Calculated properties

We ran MACE-MPA-0 (machine-learned potential) on a V<sub>Hf</sub><sup>0</sup> center (site 1 of 2) in Hf2 S1 Se7 Ta2 (P3m1, trigonal) (36-atom supercell, elemental reference states) (remark: doubtful: it includes the strain energy of another functional's geometry) and found that its energy of formation is 6.3 eV.
When PdNi3B2 (Fmm2) is calculated with vdW-DF, the calculated VBM–CBM gap is 0.0 eV.
We ran r2SCAN meta-GGA on MgZr3Ir2NiAl2 (Amm2) and found that its average DOS within approximately ±0.4 eV of the Fermi level is 0.601 states/eV per atom.
When WAs2 (C2/m) is calculated with r2SCAN meta-GGA, the lattice constant a is 9.077 Å, the unit-cell parameter b is 3.349 Å and the lattice constant c is 7.713 Å. In the lab, WAs2 (C2/m) shows a = 9.085, b = 3.318, c = 7.69 Å (powder, X-ray diffraction, on the paper's own axes).
When a Cd<sub>In</sub> center (8-fold site) in In3 La3 Zn8 (C2/m, monoclinic) (1/6 substitution) is calculated with BEEF-vdW, the average DOS within approximately ±0.4 eV of the Fermi level is 0.560 states/eV per atom.
We ran PET-OMat-S (machine-learned potential) on a V<sub>Sn</sub><sup>0</sup> center in In1 Sn1 Sr2 (Fm-3m, cubic) (32-atom supercell, elemental reference states) and found that its energy of formation is 1.4 eV.
When a Se<sub>i</sub><sup>0</sup> center in Cr1 Mn4 Se8 (R-3m, rhombohedral) (supercell of 26 atoms) is calculated with BEEF-vdW, the average DOS within approximately ±0.4 eV of the Fermi level is 0.601 states/eV per atom, the DOS spin polarization near E<sub>F</sub> is -18.82 %, the total spin moment m<sub>s</sub> of the cell is 33.34 Bohr magnetons and the largest single-site spin moment (m<sub>max</sub>) is 3.928 Bohr magnetons.
When As1 Ca2 Cd1 Sb1 (Cmc2<sub>1</sub>, orthorhombic) is calculated with DFT (PBEsol), the formation enthalpy is -0.9 eV per atom.
We ran MS-B86bl on the (111) surface of L12 AgCu3 (Pm-3m) (4.3 Å film) and found that its average DOS within approximately ±0.2 eV of the Fermi level is 0.301 states/eV per atom.
We ran RPA@PBEsol on Ni5 Ti3 (Amm2, orthorhombic) (remark: doubtful: it includes the strain energy of another functional's geometry) and found that its mixing enthalpy (reference states: Ti and Ni, both in space group P63/mmc) is -342.3 meV/atom.
We ran DFT (PBEsol) on a neutral Cu vacancy (next to 3 Al and 6 Ce) in CeCuAl (P-62m) (27-atom cell) and found that its mean outward relaxation of the nearest neighbours around the defect is -0.066 Å and its largest displacement magnitude among host-lattice atoms is 0.255 Å.
We ran r2SCAN meta-GGA on a B<sub>C</sub> center (site 8 of 8) in C4 Hf1 Nb1 V2 (R3m, rhombohedral) (4.17% B-doped) and found that its lattice constant a is 3.101 Å, its lattice constant c is 60.05 Å, its average bond length at the dopant site (6 nearest neighbors) is 2.212 Å and its ΔV<sub>atom</sub>/V<sub>atom</sub> is 0.324 %.
We ran HISS on a V<sub>Ag</sub><sup>0</sup> center (site 3 of 3) in Ag3 In1 (C2/m, monoclinic) (supercell of 32 atoms) and found that its average DOS within approximately ±0.4 eV of the Fermi level is 0.267 states/eV per atom.
We ran OFR2 on a Ta<sub>Y</sub> center in Al2 Ca1 Pd4 Y1 (P-6m2, hexagonal) (1/4 substitution) and found that its substitutional energy is 2.4 eV.
We ran DFT-LDA on the (110) surface of MgSc5Ni4 (P4/mmm) (8.9 Å film) and found that its work function is 3.6 eV.
When N5 Ti6(110) surface (C2/m, monoclinic) (d<sub>slab</sub> = 4.3 Å) is calculated with r2SCAN meta-GGA, the work function is 3.4 eV.
When Au2 Hf1 Zn1 (Fm-3m, cubic) is calculated with r2SCAN meta-GGA, the volume is 17 A^3/atom.
When Au2 Bi1 Sn1(11-20) surface (P-6m2, hexagonal) (d<sub>slab</sub> = 8.9 Å) is calculated with r2SCAN meta-GGA, the mean nearest-neighbour (NN) spacing is 2.821 Å, the vertical distance between the film's topmost and bottommost nuclei is 7.050 Å and the minimum atomic pair distance r<sub>min</sub> is 2.774 Å.
We ran r2SCAN+D3(BJ) on a neutral Cd-on-Sn antisite in Cd2SnSiO6 (R3) (40-atom cell) and found that its total spin moment m<sub>s</sub> of the cell is 2 Bohr magnetons and its largest single-site spin moment (m<sub>max</sub>) is 0.236 Bohr magnetons.
When a (010) film of Ba3In2Bi4 (about 7 Å thick (on the ordered crystal's own axes), with Al for the outermost In) is calculated with WC, the VBM depth below vacuum is 3.2 eV.
We ran PET-OMat-S (machine-learned potential) on Ga1 Ir2 La1 Ti1 (I-4m2, tetragonal) (remark: without LO-TO splitting) and found that its maximum zone-center phonon frequency (no LO-TO splitting) is 254 cm-1.
We ran DFT-LDA on a N<sub>S</sub> center (site 2 of 3) in Ge1 S5 Sc5 (C2/m, monoclinic) (1/20 substitution) (remark: doubtful: it includes the strain energy of another functional's geometry) and found that its substitutional energy is 1.2 eV.
We ran HSE06 hybrid DFT on the (101) surface of Cr8Rh (I4/mmm) (5.4 Å film) and found that its calculated VBM–CBM gap is 0.0 eV.
We ran DFT (PBEsol) on S1 Se2 Sn2 Te1 (Imm2, orthorhombic) and found that its volume is 27 A^3/atom.